Calculated properties

| Compound | Symmetry | Case | experimental value | Theory | Remark | Result |
|---|---|---|---|---|---|---|
| stannite Cu2ZnGeSe4 | I-42m | at 2 GPa | Cu2ZnGeSe4 (I-4) at ambient pressure: band gap = 1.38 eV (powder, diffuse reflectance) | MS2 | doubtful: the gap is so narrow that the bands may be crossed or inverted | theoretical smallest direct gap 0.111 eV |
| Ag1 Au6 In2 | C2/m | - | - | SevenNet-l3i5 (machine-learned potential) | - | volume 19 Å³ per atom |
| C26H10N4S4 | P-1 | - | volume = 12.22 Å³/atom (298 K, diffraction) | r2SCAN+D3(BJ) | - | volume 12 Å³ per atom |
| Hg5 S2 Se1 Te2 | C2/m | - | - | PBEsol | - | volume 24 Å³ per atom |
| Tl2BaPtO4 | I-4m2 | - | - | optB88-vdW | doubtful: a missing or small moment may come from starting with too little spin, or none | density of states within about 0.2 eV of the Fermi level 1.243 states/eV per atom |
| As1 Ba1 Mn1 | P4/nmm | - | - | LDA (VWN) | - | magnetic moment 0.6 μB per atom |
| Ag2 Cd1 Ge1 S1 Se3 | Cm | - | - | HSE06 | - | theoretical band gap 1.1 eV |
| Pb4 Pd1 | Ccce | lattice fixed to that of PdSn4 | - | PBEsol | - | mean distance to the nearest neighbour 2.758 Å; mean distance from the Pb site to its 2 nearest neighbours 2.794 Å |
| C7 Si5 Ti2 | R3m | -2.25% (0001) biaxial strain | - | r2SCAN | - | volume 11 Å³ per atom |
| Sb2Si3S9 | P63/m | +2% biaxial strain in the (0001) plane, other dimensions held | - | HSE06+D3(BJ) | - | theoretical band gap 2.9 eV |
| La1 Mg4 Zn1 | Pmma | - | - | HSE12s | - | theoretical band gap 0.0 eV |
| La2 O2 Si1 | I4/mmm | - | - | r2SCAN | - | density 5.043 g/cm³; mean distance to the nearest neighbour 2.603 Å; lattice constant a 3.970 Å; lattice constant c 14.12 Å; mean distance from the Si site to its 20 nearest neighbours 3.857 Å |